Calculated properties

lead zirconate titanate 50/50 (Pm, monoclinic)
functional: r²SCAN
total (electronic + ionic) dielectric constant: 40.6
expt.: PbZr0.5Ti0.5O3 (alloy, P4mm): static permittivity 641 (298 K, capacitance bridge)

OII-hafnium(IV) oxide, biaxial ε∥ = -1.2%, (001) plane
functional: r²SCAN
total (electronic + ionic) dielectric constant: 24.0
expt.: unstrained HfO2 (phase not stated): static permittivity 25 (bulk value)

Ga4SeS3Te2 (Cm, monoclinic)
functional: PBEsol
total (electronic + ionic) dielectric constant: 9.7

Cu4TiTe4 (I-42m), at 2 GPa
functional: PBEsol
remark: doubtful
total (electronic + ionic) dielectric constant: 14.6

PbTe (P21/m), at 1.5 GPa
functional: PBEsol
remark: doubtful
total (electronic + ionic) dielectric constant: 139.2
expt.: PbTe (Fm-3m) at ambient pressure: static permittivity 428 (298 K)

K2TeBr4I2 (I4/m, tetragonal), fixed Rb2TeBr4I2 cell
functional: PBEsol
total (electronic + ionic) dielectric constant: 10.6

InGaAl3As5 (Imm2, orthorhombic), fixed InGaAl3P5 cell
functional: PBEsol
remark: doubtful
total (electronic + ionic) dielectric constant: 12.0

lead monosulfide (P21/m, monoclinic), at a pressure of 6 GPa
functional: r²SCAN
remark: doubtful
total (electronic + ionic) dielectric constant: 28.6
expt.: PbS (Fm-3m) at ambient pressure: static permittivity 170

MgZnGeS4 (I-4), on the lattice of CdZnGeS4
functional: PBEsol
total (electronic + ionic) dielectric constant: 8.7

Cs3KRb2Au3Cl3 (Cm, monoclinic)
functional: PBEsol
total (electronic + ionic) dielectric constant: 6.3

wolframite-type magnesium molybdate, at a pressure of 2 GPa
functional: r²SCAN
total (electronic + ionic) dielectric constant: 14.2
expt.: MgMoO4 (C2/m) at ambient pressure: static permittivity 7.07 (ceramic, microwave frequency)

CaZnSi2N4 (I-4)
functional: PBEsol
total (electronic + ionic) dielectric constant: 12.2

Ca2Al7GaO14 (P1)
functional: r²SCAN
remark: doubtful: the cell may not be fully relaxed
total (electronic + ionic) dielectric constant: 9.0

In2GaAlP4 (Pm, monoclinic)
functional: PBEsol
remark: doubtful
total (electronic + ionic) dielectric constant: 12.9

Na3Ag2AuF6 (C2/m, monoclinic)
functional: r²SCAN
total (electronic + ionic) dielectric constant: 5.4

Ca6S5Se (C2/m, monoclinic), at a pressure of 6 GPa
functional: r²SCAN
total (electronic + ionic) dielectric constant: 9.6